Computed values

Crystal  Symmetry  Case  Method  Remark  Result  experiment
ordered Hf0.5Zr0.5O2  I41/a, tetragonal  neutral hydrogen interstitial, 24-site supercell, all Δμ = 0 relative to the elemental phases  DFT (PBEsol)  -  formation energy E_f 2.7 eV  -
V2RuSi2  P4/mbm, tetragonal  -  PET-OMat-S (machine-learned potential)  -  formation enthalpy -0.5 eV atom⁻¹  -
Mo2W3Al  Cm  -  hybrid DFT (HSE06)  -  average volume per atom 15 Å^3/atom  -
ordered MgMnTe1.5Se0.5  Fmm2, orthorhombic  -  DFT (PBEsol)  not the ground state  MCA energy density (+ easy axis, − easy plane) 0.322 MJ/m³; mL (most magnetic element) 0.025 μB; ΔH_mix relative to MgMnTe2 (P-4m2) and MgMnSe2 (P-4m2) 5.928 meV atom⁻¹; ν (Hill average) 0.375; polycrystalline P-wave velocity 3.688 km s⁻¹; speed of sound (shear waves, polycrystal) 1.648 km s⁻¹  -
ZrAg2In (110)  Fm-3m, cubic  d_slab = 7.1 Å  hybrid DFT (HSE06)  doubtful: it includes the strain energy of another functional's geometry  surface energy per unit area 1.3 J m⁻²  -
ScGa2InO6  C2/c  -  DFT (PBEsol)  -  formation enthalpy -2.3 eV atom⁻¹  -
La12Y3Sc  P4/mmm  neutral Sc-on-Y antisite (site 1 of 2), 32-atom cell, from the pure elements  r2SCAN+SOC  doubtful: it includes the strain energy of another functional's geometry  formation energy E_f 0.1 eV  -
AlB2-type uranium diboride  -  -  r2SCAN+D4+SOC  -  average volume per atom 11 Å^3/atom  volume 11.28 Å³/atom (diffraction)
In2AlAs3  C2221, orthorhombic  silicon on the arsenic site (next to 2 Al and 2 In), 1 in every 12 substituted  hybrid DFT (HSE06)  -  substitution energy 2.3 eV  -
TaZn2  P63/mmc, hexagonal  indium on the zinc site (6-fold site), 1 in every 24 substituted  DFT (PBEsol)  -  density of states N(E) averaged over approximately EF ± 0.4 eV 0.516 states/eV per atom  -
Sc4Ru3Si (110)  P4/mmm, tetragonal  d_slab = 4.6 Å  r2SCAN+SOC  -  work function φ 4.3 eV  -
Mn2Rh6B (111)  Fm-3m, cubic  d_slab = 17.9 Å  DFT (r2SCAN)  -  density of states N(E) averaged over approximately EF ± 0.2 eV 0.850 states/eV per atom; spin polarization ratio near the Fermi energy 23.14 %; highest spin moment of any atom 4.389 μB  -
BiIn3Sb2Te9  P1  neutral Te vacancy (site 3 of 9), 30-atom cell, from the pure elements  HSE06+D3(BJ)  doubtful: it includes the strain energy of another functional's geometry  formation energy E_f 2.1 eV  -
RbGeF2Cl (010)  P21/m, monoclinic  d_slab = 15.0 Å  hybrid DFT (HSE06)  -  calculated bandgap 4.7 eV  -
Hf2MoZn2 (100)  Cmmm, orthorhombic  d_slab = 5.4 Å  BEEF-vdW  -  density of states N(E) averaged over approximately EF ± 0.2 eV 1.023 states/eV per atom  -
Ta5Pd  P4/mmm  (110) surface, 4.6 Å film  EAM (force field)  -  surface energy per unit area 1.8 J m⁻²  -
IrGe4  P3121, trigonal  molybdenum on the iridium site, 1 in every 6 substituted  hybrid DFT (HSE06)  doubtful: it includes the strain energy of another functional's geometry  substitution energy 2.6 eV  -
ordered Cd0.8Hg0.2Te  I-4m2, tetragonal  -  hybrid DFT (HSE06)  -  calculated widest gap in the density of states around EF 1.124 eV; calculated energy of the lowest unoccupied state relative to the highest occupied state 1.124 eV  Cd0.8Hg0.2Te (alloy, F-43m): band gap 1.05 eV (300 K, optical transmission)
ordered In0.75Ga0.25Se  Cm, monoclinic  free-standing 2D crystal, 2-layer slab  HSE06+D3(BJ)  -  calculated bandgap 1.9 eV  -
Ta4Ga2N (100)  Pbam, orthorhombic  d_slab = 10.8 Å  hybrid DFT (HSE06)  doubtful: it includes the strain energy of another functional's geometry  surface energy per unit area 2.8 J m⁻²  -
Au5Ag2  P-1, triclinic  neutral gold monovacancy (next to 3 Ag and 9 Au), 28-atom supercell, Ag-rich conditions  SevenNet-0 (machine-learned potential)  -  formation energy E_f 0.4 eV  -
Zr2TaWC4  P2/m, monoclinic  neutral carbon monovacancy (next to 1 Ta, 2 W and 3 Zr), 32 atoms per supercell  hybrid DFT (HSE06)  -  density of states N(E) averaged over approximately EF ± 0.4 eV 0.207 states/eV per atom  -
Mg4IrCu3  P4/mmm  neutral Mg-on-Cu antisite (site 3 of 3), 32-atom cell, from the pure elements  r2SCAN-L  doubtful: it includes the strain energy of another functional's geometry  formation energy E_f 0.7 eV  -
PbCd2Se3  C2/c, monoclinic  -  DFT (r2SCAN)  doubtful: the gap is so narrow that the bands may be inverted  electron band mass 0.22 m_0  -
PtCuAl (110)  F-43m, cubic  d_slab = 8.2 Å  r2SCAN+SOC  -  density of states N(E) averaged over approximately EF ± 0.2 eV 0.388 states/eV per atom  -
AgCo2GaF8  Cmmm  neutral Ga-on-Co antisite, 24-atom cell  DFT (PBEsol)  not the ground state  total magnetization of the cell 8.074 μB; highest spin moment of any atom 2.458 μB  -
anti-CdI2-type ditantalum carbide  -  germanium on the tantalum site, 1 in every 18 substituted  DFT (PBEsol)  -  density of states N(E) averaged over approximately EF ± 0.4 eV 0.276 states/eV per atom  -
CsSrBr3  R-3  -  DFT (r2SCAN)  -  calculated widest gap in the density of states around EF 5.185 eV; calculated energy of the lowest unoccupied state relative to the highest occupied state 5.185 eV  -
Pt4PdZn5  P4/mmm, tetragonal  -  DFT (PBEsol)  -  elastic stiffness constant C33 230.8 GPa; elastic stiffness constant C44 88.04 GPa; ν (Hill average) 0.339; polycrystalline P-wave velocity 4.476 km s⁻¹; speed of sound (shear waves, polycrystal) 2.211 km s⁻¹; Debye temperature from elastic wave velocities 307.3 K  -
Pt3Sn2  Cmcm, orthorhombic  indium on the tin site (7-fold site), 1 in every 12 substituted  PET-MAD-S 1.6 (machine-learned potential)  -  substitution energy 0.1 eV  -
lithium orthoantimonate (010)  P2/c, monoclinic  d_slab = 12.2 Å  EV93  -  ionization energy 5.8 eV  -
ordered Sr0.5Ca1.5Ge (110)  Pmc21, orthorhombic  d_slab = 12.8 Å  WC  doubtful: it includes the strain energy of another functional's geometry  surface energy per unit area 0.9 J m⁻²  -